Computed values

Within GGA-PBE, Cd1 S1 Se1 Zn1 (space group P3m1) is found to have a mass density of 4.866 g/cm^3, a ⟨dNN⟩ of 2.482 Å, an a of 4.085 Å, a unit cell dimension c of 6.819 Å and a Zn-site bond length averaged over the 4 nearest neighbours of 2.459 Å. In the lab, unstrained La2O3 (P-3m1) shows a highest zone-centre phonon of 408 cm⁻¹ (single crystal, Raman spectroscopy). Within GGA-PBE, hexagonal La2O3 (space group P-3m1) (-1.6% biaxial strain in the (0001) plane) (remark: without LO-TO splitting) is found to have a top zone-centre optical mode of 439 cm⁻¹. N2 Ti1 W1 (space group P-6m2) (+2% biaxial (0001) strain at constant perpendicular cell length) was studied in GGA-PBEsol (remark: doubtful: the average over energy may be far from the value at the Fermi level itself, and can even change the other way), where its average DOS within approximately ±0.2 eV of the Fermi level equals 0.493 states/eV per atom. Within GGA-PBE, B6 N5 P1 (space group Cm) is found to have a theoretical smallest direct gap of 2.088 eV. Within HSE06@PBE, Hf4Sn2SiGeO16 (space group P-4m2) is found to have a theoretical smallest direct gap of 5.171 eV. Within GGA-PBEsol, C15 HfW2 (space group Fd-3m) is found to have a formation enthalpy of -0.16 eV per atom. Experimentally, unstrained InN (P63mc) has a volume of 15.39 Å³/atom (diffraction). Within GGA-PBE, indium nitride (uniaxial strain ∥ [0001]: +3%) is found to have a V/N of 16.3 A^3/atom. In experiments on TiN (Fm-3m) at ambient pressure, the plasma energy is 7 eV. Within revPBE, titanium nitride (under an applied pressure of 12 GPa) is found to have an average DOS within approximately ±0.2 eV of the Fermi level of 0.410 states/eV per atom, a mean magnitude of the group velocity on the Fermi surface of 7.216 10⁵ m/s, an intraband plasma frequency ωp (isotropic average) of 7.841 eV and an orientationally averaged ρλ figure of merit of 5.942 10⁻¹⁶ Ω m². Within GGA-PBE, Ag1 Cl6 Cr1 Cs2 (space group P-3m1) (uniaxial strain ∥ [11-20]: -1%) is found to have an a of 7.379 Å, a unit cell dimension c of 6.645 Å, a mass density of 3.406 g/cm^3, a ⟨dNN⟩ of 2.676 Å, a minimum first-shell distance around Cl of 2.383 Å and a longest Cl bond length in the first coordination shell of 2.385 Å. ZrTi4N5 (space group C2/m) was studied in GGA-PBEsol, where its minimum first-shell distance around Ti equals 2.058 Å and its longest Ti bond length in the first coordination shell equals 2.204 Å. Within EAM (force field), WCoNi2 (space group F-43m) is found to have a min. optical phonon freq. at Γ (imag. as negative) of 186.5 cm⁻¹. rutile tin dioxide (uniaxial strain ∥ [001]: -0.8%) was studied in rigid-ion Morse (force field), where its min. optical phonon freq. at Γ (imag. as negative) equals 170.8 cm⁻¹. Co1 Mo1 Si2 Zr1 (space group I-4m2) was studied in LAK, where its net magnetization equals 0.54 μB/atom. Within WC, Zn2SSe (space group P-4m2) (remark: doubtful: it includes the strain energy of another functional's geometry) is found to have a total energy with respect to the Cm structure of 3.34 meV atom⁻¹. Cl2 I1 Rb3 (space group P-6m2) was studied in WC, where its direction-averaged hole mass mh (harmonic mean) equals 1.227 m₀. As measured, unstrained SiC (R3m) has a volume of 10.33 Å³/atom (diffraction). Within GGA-PBE, 4H-silicon carbide (uniaxial strain ∥ [0001]: -2.4%) is found to have a V/N of 10.3 A^3/atom. Al1 Bi2 Ga1 (space group P3m1) (uniaxial strain ∥ [0001]: -3%) was studied in PW91, where its average DOS within approximately ±0.2 eV of the Fermi level equals 0.046 states/eV per atom. In5GaAs6 (space group P-4m2) (at 1 GPa) was studied in GGA-PBEsol, where its V/N equals 26.9 A^3/atom. Al2 Ru1 (space group I4/mmm) was studied in MACE-MPA-0 (machine-learned potential) (remark: without LO-TO splitting), where its top zone-centre optical mode equals 419 cm⁻¹. As measured, NiSi (Pnma) has a highest zone-centre phonon of 398 cm⁻¹ (film, Raman scattering at room temperature). B2 nickel monosilicide (space group Pm-3m) was studied in MACE-MPA-0 (machine-learned potential) (remark: without LO-TO splitting), where its top zone-centre optical mode equals 254 cm⁻¹. AuSbTe2 (space group R3m) was studied in GGA-PBE, where its V/N equals 27.8 A^3/atom. In the lab, PtCu (R-3m) shows a = 2.7, c = 12.9 Å (L1_1 (rhombohedral, ordered)). In the lab, PtCu (hongshiite, R-3m) shows a density of 15.63 g/cm³. Within GGA-PBE, L1₁-ordered PtCu is found to have an a of 2.741 Å, a unit cell dimension c of 12.96 Å, a mass density of 15.29 g/cm^3, a ⟨dNN⟩ of 2.677 Å, a minimum first-shell distance around Cu of 2.677 Å and a longest Cu bond length in the first coordination shell of 2.741 Å. In experiments on Fe (Im-3m), the C12 is 141 GPa (α, single crystal), the C44 is 112 GPa (bcc, extrapolated to 0 K) and the ordered moment is 2.175 μB (α, for Fe, 300 K, spin moment). Within GGA-PBEsol, bcc Fe (space group Im-3m) is found to have an elastic stiffness coefficient c12 of 174.9 GPa, an elastic stiffness coefficient c44 of 124.7 GPa and a largest atomic spin magnetic moment of 2.102 μB. Within MS2, Ba1 O6 Pb1 Sn2 (space group P4/mmm) (remark: doubtful: it includes the strain energy of another functional's geometry) is found to have a formation enthalpy of -2.00 eV per atom.